DFT results

| Crystal | Space group | Case | Functional | Remark | Result | experimental value |
|---|---|---|---|---|---|---|
| InGaAsSb | Pmm2, #25 | - | PBE | - | lattice constant a 4.368 Å; lattice constant b 4.386 Å; lattice constant c 12.41 Å; density 5.326 g/cm³; mean distance to the nearest neighbour 2.654 Å; shortest distance between two atoms 2.564 Å | - |
| zinc blende gallium monophosphide(110) slab | - | film thickness 11.5 Å | SevenNet-l3i5 (machine-learned potential) | - | surface energy 0.68 J/m2 | surface energy = 1.9 J/m² (zinc-blende, (110) face) |
| Sc2AlN3 | I4/mmm | (001) surface, 13.0 Å film | PET-OMAD-S (machine-learned potential) | - | surface energy 1.07 J/m2 | - |
| CSi5 | C2/m | As substituting for C, 1 in 6 | PBE | - | substitution energy -0.72 eV | - |
| MgGeO3 | C2/m | - | SevenNet-0 (machine-learned potential) | - | shear modulus (Hill average) 63.66 GPa; Young's modulus (Hill average) 160.9 GPa; Poisson's ratio (Hill average) 0.264; longitudinal speed of sound in a polycrystal 6.822 km/s; transverse speed of sound in a polycrystal 3.864 km/s; elastic Debye temperature 570.3 K | MgGeO3 (ilmenite structure, R-3): longitudinal speed of sound = 7.97 km/s (polycrystal), transverse speed of sound = 4.21 km/s (polycrystal) |
| CaCu5-type LaNi5 | P6/mmm | - | PBE | - | volume 14.4 Å³/atom | volume = 14.42 Å³/atom (diffraction) |
| LaCuO2 | - | thin film exposing the (11-20) face, ~8 Å thick, outermost La replaced by Al | PBE | - | electron affinity 3.23 eV | - |
| CuPt-ordered InGaSb2 | R3m | (11-20) surface, 11.2 Å film | LDA | doubtful: it includes the strain energy of another functional's geometry | surface energy 0.54 J/m2 | - |